- Cu2GaMnTe4 in #121: r²SCAN+rVV10 volume 27 Å³ per atom
- Mg2Pd3Zn2 in #65: r²SCAN volume 15 Å³ per atom
- K3Np2RbTe6 in #12: r²SCAN+rVV10 volume 38 Å³ per atom
- Eu2Ge3Li in #58: r²SCAN volume 23 Å³ per atom; vs experimental value: volume 24.29 Å³/atom (293 K, diffraction)
- Al3Pd2U in #191: r²SCAN volume 18 Å³ per atom
- FeIrNbRh in #119: r²SCAN volume 14 Å³ per atom
- AlNi2O4 in #74: r²SCAN+U volume 10 Å³ per atom
- AgIn2Ir2Mg5 in #127: r²SCAN volume 19 Å³ per atom
- NbNi2Ru in #123: r²SCAN volume 13 Å³ per atom
- Pt6SnTi in #123: r²SCAN volume 16 Å³ per atom
- Gd in #225: r²SCAN volume 35 Å³ per atom; vs experimental value: Gd (P63/mmc): volume 33.10 Å³/atom (diffraction)
- Ag4ZrF10 in I4/m: r²SCAN volume 13 Å³ per atom